NiAl5 [#10] by PET-OMat-S (machine-learned potential) → shear modulus (Hill average) 34.56 GPa, Young's modulus (Hill average) 92.79 GPa, Poisson's ratio (Hill average) 0.343, longitudinal speed of sound in a polycrystal 6.336 km/s, transverse speed of sound in a polycrystal 3.100 km/s, elastic Debye temperature 421.3 K
PdPtS2 [Pmm2] by PBEsol (remark: doubtful) → shear modulus (Hill average) 26.40 GPa, Young's modulus (Hill average) 74.18 GPa, Poisson's ratio (Hill average) 0.405, longitudinal speed of sound in a polycrystal 4.472 km/s, transverse speed of sound in a polycrystal 1.786 km/s, elastic Debye temperature 228.4 K
ordered Na0.5Li0.5Ti2O4 [#216] by SevenNet-l3i5 (machine-learned potential) → shear modulus (Hill average) 45.48 GPa, Young's modulus (Hill average) 121.9 GPa, highest zone-centre vibration of the computed cell 650.9 cm⁻¹, energy of mixing from LiTi2O4 and NaTi2O4 in the I41/amd structure 5.942 meV/atom, Poisson's ratio (Hill average) 0.340
TiAlGa2O6 [#146] by SevenNet-l3i5 (machine-learned potential) → shear modulus (Hill average) 79.98 GPa, Young's modulus (Hill average) 212.5 GPa, elastic constant C11 349.8 GPa, elastic constant C12 175.8 GPa, elastic constant C13 132.4 GPa, elastic constant C33 294.8 GPa
tantalum pentoxide [#55] by MACE-MPA-0 (machine-learned potential) (remark: doubtful: it relaxed to a cell whose proportions differ from the given one's by over 8%) → shear modulus (Hill average) 28.42 GPa, Young's modulus (Hill average) 69.38 GPa [measured: Ta2O5 (phase not stated): shear modulus = 58 GPa (effective C44 of textured sputtered film, surface acoustic waves), Young's modulus = 140 GPa (deposited film)]
Cs2KScV2O8 [#156] by CHGNet 0.3.0 (machine-learned potential) → shear modulus (Hill average) 19.09 GPa, Young's modulus (Hill average) 50.30 GPa, highest zone-centre vibration of the computed cell 921.5 cm⁻¹, energy of mixing from Cs3ScV2O8 and K3ScV2O8 in the P-3m1 structure -3.204 meV/atom, Poisson's ratio (Hill average) 0.318, longitudinal speed of sound in a polycrystal 4.327 km/s
ordered CaSe0.5S0.5 [#123] by PBEsol → shear modulus (Hill average) 38.26 GPa, Young's modulus (Hill average) 93.71 GPa, energy of mixing from CaS and CaSe in the Fm-3m structure 16.19 meV/atom, Poisson's ratio (Hill average) 0.225, longitudinal speed of sound in a polycrystal 5.682 km/s, transverse speed of sound in a polycrystal 3.385 km/s
ordered Cd0.5Zn0.5Te [#8] by PBEsol → shear modulus (Hill average) 18.30 GPa, Young's modulus (Hill average) 48.41 GPa, Poisson's ratio (Hill average) 0.322, longitudinal speed of sound in a polycrystal 3.463 km/s, transverse speed of sound in a polycrystal 1.773 km/s, elastic Debye temperature 188.5 K
Ba2SrZrSn2O9 [#156] by MACE-MPA-0 (machine-learned potential) → shear modulus (Hill average) 82.31 GPa, Young's modulus (Hill average) 205.8 GPa, highest zone-centre vibration of the computed cell 733.9 cm⁻¹, energy of mixing from Ba2SrZr3O9 and Ba2SrSn3O9 in the P-3m1 structure -13.91 meV/atom
yttrium orthoaluminate [#155] by SevenNet-l3i5 (machine-learned potential) → shear modulus (Hill average) 70.84 GPa, Young's modulus (Hill average) 185.6 GPa, elastic constant C11 291.0 GPa, elastic constant C12 142.2 GPa, elastic constant C13 104.6 GPa, elastic constant C33 211.9 GPa
SrHfZnCd3Sb4 [#6] by MACE-MPA-0 (machine-learned potential) → shear modulus (Hill average) 14.04 GPa, Young's modulus (Hill average) 38.21 GPa, highest zone-centre vibration of the computed cell 147.7 cm⁻¹, energy of mixing from SrHfZn4Sb4 and SrHfCd4Sb4 in the P2/m structure 0.392 meV/atom, Poisson's ratio (Hill average) 0.360, longitudinal speed of sound in a polycrystal 3.000 km/s
PbSi2Ge3 [I-4m2] by PBE → shear modulus (Hill average) 34.52 GPa, Young's modulus (Hill average) 86.01 GPa, elastic constant C11 106.8 GPa, elastic constant C12 27.64 GPa, elastic constant C13 37.21 GPa, elastic constant C33 90.21 GPa
ordered AlSb0.75As0.25 [#215] by PET-MAD-S 1.6 (machine-learned potential) → shear modulus (Hill average) 29.83 GPa, Young's modulus (Hill average) 75.62 GPa, highest zone-centre vibration of the computed cell 346.8 cm⁻¹, energy of mixing from AlSb and AlAs in the F-43m structure 24.10 meV/atom
Ir3Co8Ni3 [#156] by PET-OMat-S (machine-learned potential) → shear modulus (Hill average) 103.5 GPa, Young's modulus (Hill average) 265.2 GPa, elastic constant C11 369.7 GPa, elastic constant C12 143.2 GPa, elastic constant C13 109.0 GPa, elastic constant C33 356.1 GPa
Y4Ni3PtSb4 [P-43m] by SevenNet-l3i5 (machine-learned potential) → shear modulus (Hill average) 34.56 GPa, Young's modulus (Hill average) 92.87 GPa, highest zone-centre vibration of the computed cell 203.9 cm⁻¹, energy of mixing from YNiSb and YPtSb in the F-43m structure -2.399 meV/atom, Poisson's ratio (Hill average) 0.344, longitudinal speed of sound in a polycrystal 4.373 km/s
ordered Cd0.2Hg0.8S0.2Te0.8 [#8] by PET-MAD-S 1.6 (machine-learned potential) → shear modulus (Hill average) 12.67 GPa, Young's modulus (Hill average) 34.42 GPa, highest zone-centre vibration of the computed cell 231.3 cm⁻¹, energy of mixing from Hg5STe4 and Cd5STe4 in the Imm2 structure 8.378 meV/atom, Poisson's ratio (Hill average) 0.359, longitudinal speed of sound in a polycrystal 2.816 km/s
GdInN2 [R-3m] by PET-OMat-S (machine-learned potential) → shear modulus (Hill average) 63.66 GPa, Young's modulus (Hill average) 165.7 GPa, elastic constant C11 262.2 GPa, elastic constant C12 95.65 GPa, elastic constant C13 74.51 GPa, elastic constant C33 238.8 GPa
GaBP2 [#115] by optB88-vdW → shear modulus (Hill average) 82.32 GPa, Young's modulus (Hill average) 197.2 GPa, Poisson's ratio (Hill average) 0.197, longitudinal speed of sound in a polycrystal 7.700 km/s, transverse speed of sound in a polycrystal 4.728 km/s, elastic Debye temperature 615.8 K
Sn3Ge9Si4 [P3m1] by GFN1-xTB (tight binding) → shear modulus (Hill average) 26.06 GPa, Young's modulus (Hill average) 69.20 GPa, elastic constant C11 101.2 GPa, elastic constant C12 52.59 GPa, elastic constant C13 42.41 GPa, elastic constant C33 126.0 GPa
hexagonal germanium dioxide by PBE → shear modulus (Hill average) 25.82 GPa, Young's modulus (Hill average) 63.12 GPa, elastic constant C11 58.95 GPa, elastic constant C12 20.56 GPa, elastic constant C13 23.90 GPa, elastic constant C33 94.92 GPa [measured: C11 = 68.1 GPa (single crystal, Brillouin scattering), C12 = 25.1 GPa (single crystal, Brillouin scattering), C13 = 32 GPa (single crystal, Brillouin scattering), C33 = 118.8 GPa (single crystal, Brillouin scattering); GeO2 (amorphous): shear modulus = 18 GPa; GeO2 (amorphous, vitreous): Young's modulus = 43.3 GPa (298 K)]
YSc5N6 [C2/m] by PET-OMAD-S (machine-learned potential) → shear modulus (Hill average) 151.5 GPa, Young's modulus (Hill average) 360.0 GPa
Pd6NiPtGe4Si4 [#8] by MACE-MPA-0 (machine-learned potential) → shear modulus (Hill average) 50.96 GPa, Young's modulus (Hill average) 135.2 GPa, highest zone-centre vibration of the computed cell 326.3 cm⁻¹, energy of mixing from Pd3NiGe2Si2 and Pd3PtGe2Si2 in the Pm structure -0.030 meV/atom, Poisson's ratio (Hill average) 0.327, longitudinal speed of sound in a polycrystal 4.747 km/s
HfThSi2O8 [#119] by MACE-MPA-0 (machine-learned potential) → shear modulus (Hill average) 67.85 GPa, Young's modulus (Hill average) 180.0 GPa, highest zone-centre vibration of the computed cell 947.4 cm⁻¹, energy of mixing from ThSiO4 and HfSiO4 in the I41/amd structure 60.58 meV/atom, Poisson's ratio (Hill average) 0.326, longitudinal speed of sound in a polycrystal 6.290 km/s
KNaSe [#216] by PBE → shear modulus (Hill average) 6.88 GPa, Young's modulus (Hill average) 18.43 GPa, energy of mixing from K2Se and Na2Se in the Fm-3m structure 49.98 meV/atom
Hf2AsO2Br [#4] by MACE-MPA-0+D3(BJ) (machine-learned potential) → shear modulus (Hill average) 42.77 GPa, Young's modulus (Hill average) 115.4 GPa, highest zone-centre vibration of the computed cell 493.8 cm⁻¹, Poisson's ratio (Hill average) 0.349, longitudinal speed of sound in a polycrystal 4.446 km/s, transverse speed of sound in a polycrystal 2.143 km/s
NbMoN2 [P-6m2] by SevenNet-l3i5 (machine-learned potential) → shear modulus (Hill average) 84.11 GPa, Young's modulus (Hill average) 232.1 GPa, elastic constant C11 392.0 GPa, elastic constant C12 281.0 GPa, elastic constant C13 242.6 GPa, elastic constant C33 605.2 GPa
CoPtNi [#44] by EAM (force field) → shear modulus (Hill average) 56.78 GPa, Young's modulus (Hill average) 155.9 GPa
Si8GeC7 [#6] by PET-MAD-S 1.6 (machine-learned potential) → shear modulus (Hill average) 110.9 GPa, Young's modulus (Hill average) 272.2 GPa, highest zone-centre vibration of the computed cell 924.3 cm⁻¹
InAl4P3As2 [Imm2] by MACE-MPA-0 (machine-learned potential) → shear modulus (Hill average) 37.64 GPa, Young's modulus (Hill average) 98.33 GPa, Poisson's ratio (Hill average) 0.306, Vickers hardness (empirical estimate) 5.683 GPa, longitudinal speed of sound in a polycrystal 6.296 km/s, transverse speed of sound in a polycrystal 3.327 km/s
SnGeC2 [R3m] by PBE → shear modulus (Hill average) 104.8 GPa, Young's modulus (Hill average) 251.7 GPa, elastic constant C11 292.2 GPa, elastic constant C12 69.27 GPa, elastic constant C13 51.38 GPa, elastic constant C33 336.4 GPa
ZrSiC2 [#186] by SevenNet-l3i5 (machine-learned potential) → shear modulus (Hill average) 44.68 GPa, Young's modulus (Hill average) 121.4 GPa, elastic constant C11 245.8 GPa, elastic constant C12 107.3 GPa, elastic constant C13 88.91 GPa, elastic constant C33 231.6 GPa
Al6P2NAs3 [P31m] by MACE-MPA-0 (machine-learned potential) → shear modulus (Hill average) 33.66 GPa, Young's modulus (Hill average) 89.38 GPa, highest zone-centre vibration of the computed cell 530.5 cm⁻¹, energy of mixing from Al2PAs and Al2NAs in the P3m1 structure 15.28 meV/atom, Poisson's ratio (Hill average) 0.328, Vickers hardness (empirical estimate) 5.083 GPa